First-principles data

Formula, Space group, Case, Theory, Remark, Result, lab value
L12 AuCu3, -, "Ca dopant on a Cu site (Ca(Cu)), substituted fraction x = 1/24", r2SCAN-L, doubtful: it includes the strain energy of another functional's geometry, substitutional energy -0.11 eV, -
Cu2CdGeSeS3, Cm, -, GGA-PBEsol, doubtful: the gap is so narrow that the bands may be inverted, m_e* 0.05 mₑ, -
In3Ga4AlN8, R3m, "neutral In vacancy (site 3 of 3), 48-atom cell", HSE, -, calculated largest energy gap near the Fermi level 0.645 eV; calculated occupied-unoccupied gap 0.645 eV; net spin magnetic moment per cell 3 μB; largest local magnetic moment (spin contribution) 0.664 μB, -
InGa3Al4N8, P1, "neutral In interstitial, 32-atom cell", GGA-PBEsol, doubtful, net spin magnetic moment per cell 0.079 μB; largest local magnetic moment (spin contribution) 0.007 μB, -
CaY3Ni8, Cm, "Zn substituting for Ni (site 3 of 4), 1 in 24", r2SCAN+rVV10, doubtful: it includes the strain energy of another functional's geometry, substitutional energy -0.13 eV, -
Zr2Nb2CN3, R3m, -, HSE, -, DOS near E_F (about ±0.2 eV) 0.263 states/eV per atom, -
orthorhombic AgCNS, Pnnm, "V substituting for Ag, 1 in 8", optB86b-vdW, -, calculated largest energy gap near the Fermi level 0.928 eV; calculated occupied-unoccupied gap 0.402 eV, "AgCNS (C2/c): band gap 3.4 eV (powder, nanostructure, diffuse reflectance)"
MnPt2Cu5, Pbam, "neutral vacancy on the Pt sublattice (V(Pt)), 32-atom supercell, referenced to the pure elements", HSE, doubtful: it includes the strain energy of another functional's geometry, ΔE_f 2.17 eV, -